DFT results

crystal & symmetry & case & method & remark & result & experiment \\
\hline
ordered W$_{0.25}$Mo$_{0.75}$S$_{1.5}$Se$_{0.5}$ & Pm, monoclinic & - & PET-OMat-S+D3(BJ) (machine-learned potential) & - & formation energy -0.91 eV atom⁻¹ & - \\
CV$_2$ & P$\bar{3}$m1, trigonal & +2.25% biaxial strain in the (0001) plane & DFT (PBEsol) & - & cell parameter a 2.924 angstrom; lattice constant c 4.434 angstrom & unstrained CV2 (Mo2C type, pseudohexagonal, P-3m1): a = 2.906, c = 4.597 Å \\
Ge$_5$Si & P6$_3$mc, hexagonal & neutral missing germanium atom (VGe) (site 1 of 5), supercell of 36 atoms, under germanium-rich conditions & r2SCAN meta-GGA & doubtful: it includes the strain energy of another functional's geometry & E$_{form}$ 3.20 eV & - \\
Mn$_3$Ge & P6$_3$/mmc, hexagonal & - & MACE-MPA-0 (machine-learned potential) & - & mean atomic volume 11.9 Å³ per atom & - \\
ordered NbS$_{1.5}$Te$_{0.5}$ & Pmn2$_1$, orthorhombic & nanosheet, layer count 2 & r2SCAN meta-GGA & doubtful & WF 5.89 eV & - \\
ZrPtSn & F-43m & (110) surface, 11.3 Å film & r2SCAN+D3(BJ) & doubtful: it includes the strain energy of another functional's geometry & surface energy per unit area 2.20 J m⁻² & - \\
IrPd$_2$NiGe$_2$ & P$\bar{4}$m2, tetragonal & - & DFT (PBE) & doubtful: it includes the strain energy of another functional's geometry & formation energy -0.32 eV atom⁻¹ & - \\
HfSiO4 & P21/c & - & DFT (PBE) & - & cell parameter a 5.370 angstrom; length of lattice vector b 4.610 angstrom; lattice constant c 5.356 angstrom; density ρ 7.258 g cm⁻³; mean nearest-neighbour distance 1.847 angstrom; angle between the a and c axes of the conventional cell 111.0 deg & HfSiO4 (tetragonal, I41/amd): density = 7 g/cm³ (298 K) \\
ordered Ge$_{1.5}$Sn$_{0.5}$SiN$_4$ & Pm, monoclinic & - & r2SCAN meta-GGA & - & mixing energy relative to Ge$_3$Si$_3$N$_8$ and Ge$_3$Sn$_3$N$_8$ in the Pm structure 48.55 meV per atom & - \\
In$_2$GeMoS$_8$ & I$\bar{4}$m2, tetragonal & - & SevenNet-0 (machine-learned potential) & - & mean atomic volume 43.9 Å³ per atom & - \\
Si3CGe2 & Cm & neutral Si vacancy (site 3 of 6), 36-atom cell & DFT (PBE) & - & average outward displacement of the defect's nearest neighbors -0.369 angstrom; max. displacement of host atoms 0.509 angstrom & - \\
ordered Hf$_{0.5}$Ti$_{0.5}$W$_2$ & F$\bar{4}$3m, cubic & neutral tungsten-on-hafnium antisite defect (WHf), calculated in a cell of 24 atoms & r2SCAN meta-GGA & - & mean density of states in a window of roughly ±0.4 eV centred on E$_F$ 0.467 states/eV per atom & - \\
KLaTiO$_4$ & P4/nmm, tetragonal & (100) facet, t$_{film}$ = 9.5 Å & DFT (PBEsol) & - & surface energy per unit area 0.87 J m⁻² & - \\
SrCu$_2$Sb$_2$ & P4/nmm, tetragonal & (100) facet, t$_{film}$ = 11.3 Å & DFT (PBEsol) & - & WF 3.94 eV & - \\
cadmium telluride (CdTe) & - & (110) facet, t$_{film}$ = 4.7 Å & LAK & doubtful: it includes the strain energy of another functional's geometry & surface energy per unit area 0.24 J m⁻² & - \\
I-copper tungsten sulfide & I$\bar{4}$2m, tetragonal & nanosheet, layer count 2 & r2SCAN+D3(BJ) & - & ionization energy 5.88 eV & - \\
MgTiO3 & C2/m & (001) surface, 6.4 Å film & DFT (PBEsol) & - & electron affinity (EA) 3.74 eV & - \\
antimony(III) telluride (Sb$_2$Te$_3$) & R$\bar{3}$m, rhombohedral & nanosheet, layer count 2 & PBE+D3(BJ) & - & harmonic average of the effective mass of holes over crystal directions 0.132 m_0 & - \\
zirconium ditelluride (ZrTe$_2$) & P$\bar{3}$m1, trigonal & neutral oxygen in an interstitial position ($\mathrm{O_{i}}$), calculated in a cell of 27 atoms & DFT-LDA & - & mean density of states in a window of roughly ±0.4 eV centred on E$_F$ 0.341 states/eV per atom & - \\
Au$_2$WS$_4$ & P$\bar{4}$2m, tetragonal & nanosheet, layer count 3 & PBE+D3(BJ) & - & ionization energy 5.07 eV & - \\
antifluorite magnesium germanide & - & indium at the germanium position (InGe), 1/8 substitution & r2SCAN meta-GGA & - & calculated electronic gap between occupied and empty levels 0.000 eV & - \\
Nb2O5 & Pmmn & Cl substituting for O (next to 3 Nb), 10% Cl & DFT (PBEsol) & - & cell parameter a 3.878 angstrom; length of lattice vector b 13.02 angstrom; lattice constant c 3.894 angstrom; average distance from the dopant site to its 3 nearest neighbors 2.473 angstrom; volumetric strain based on volume per atom 0.717 % & - \\
TaMoN$_2$ & P$\bar{3}$m1, trigonal & (10$\bar{1}$0) facet, t$_{film}$ = 9.9 Å & DFT (PBEsol) & - & mean nearest-neighbour distance 2.129 angstrom; height difference between the highest and lowest nuclei in the film 8.710 angstrom; minimum distance between any two atoms 2.086 angstrom & - \\
CoPd & C2/m, monoclinic & - & MACE-MPA-0 (machine-learned potential) & - & formation energy 0.05 eV atom⁻¹ & - \\
BaPbSn2O6 & I-42m & - & DFT (PBE) & - & calculated width of the largest electronic gap close to E$_F$ 1.199 eV; calculated electronic gap between occupied and empty levels 1.199 eV & - \\
Ca$_2$FeO$_3$Cl & P4/nmm, tetragonal & - & optB88-vdW & - & largest atomic spin magnetic moment 3.469 μB & ordered moment = 3.89 μB (for Fe, 4 K, neutron powder diffraction) \\
CuPt-ordered In$_{0.5}$Ga$_{0.5}$P & - & neutral lithium in an interstitial position ($\mathrm{Li_{i}}$), 28-atom supercell, referenced to the pure elements & DFT (PBE) & - & E$_{form}$ 0.15 eV & - \\
AlB2-type HfB2 & P6/mmm & Ga substituting for B, 1 in 16 & r2SCAN meta-GGA & - & cell parameter a 3.189 angstrom; lattice constant c 3.509 angstrom; volumetric strain based on volume per atom 4.505 % & - \\
Cu$_3$Al$_2$ & C2/m, monoclinic & (100) facet, t$_{film}$ = 10.6 Å & DFT (PBEsol) & - & WF 4.50 eV & - \\
K$_4$PtNi & R$\bar{3}$m, rhombohedral & (11$\bar{2}$0) facet, t$_{film}$ = 8.0 Å & DFT (PBEsol) & doubtful & mean density of states in a window of roughly ±0.2 eV centred on E$_F$ 0.921 states/eV per atom & - \\
Ru$_3$Ga & P6$_3$/mmc, hexagonal & - & MACE-MPA-0 (machine-learned potential) & - & minimum optical phonon frequency ω$_{min}$ at the Γ point (imaginary modes negative) 52.22 cm^-1 & - \\
PdNi5 & P2/m & (001) surface, 6.1 Å film & MEAM (force field) & - & surface energy per unit area 1.64 J m⁻² & - \\